Calculated properties

r²SCAN predicts that Bi2O2Se (space group I4/mmm) has a B0 of 87 GPa. r²SCAN predicts that Na2BaW2O8 (space group R-3) has a B0 of 46 GPa. GGA-PBEsol gives cubic Mo6IrSi (space group Pm-3, #200) a B0 of 287 GPa. r²SCAN+rVV10 gives monoclinic ordered ZrTe0.25S2.75 (space group Pm, #6) a B0 of 40 GPa. r²SCAN gives orthorhombic NaSn3P3 (space group Pmc21, #26) a B0 of 28 GPa. r²SCAN+rVV10 gives triclinic In3SnO6 (space group P-1, #2) a B0 of 152 GPa. r²SCAN+U gives monoclinic CuRuO2 (space group P21/m, #11) a B0 of 162 GPa. As measured, LaNbO4 (C2/c) has a bulk modulus of 111 GPa (high-pressure study to 3.3 GPa). r²SCAN predicts that fergusonite LaNbO4 (space group C2/c, #15) has a B0 of 102 GPa. r²SCAN gives cubic Fe3Sb (space group Pm-3n, #223) a B0 of 131 GPa. r²SCAN predicts that tetragonal BaMn2As2 (space group I4/mmm, #139) has a B0 of 50 GPa. r²SCAN+rVV10 gives Zn2GeTe4 (space group I-4) a B0 of 38 GPa. r²SCAN predicts that monoclinic Tl3Ir5Te10 (space group C2/m, #12) has a B0 of 40 GPa.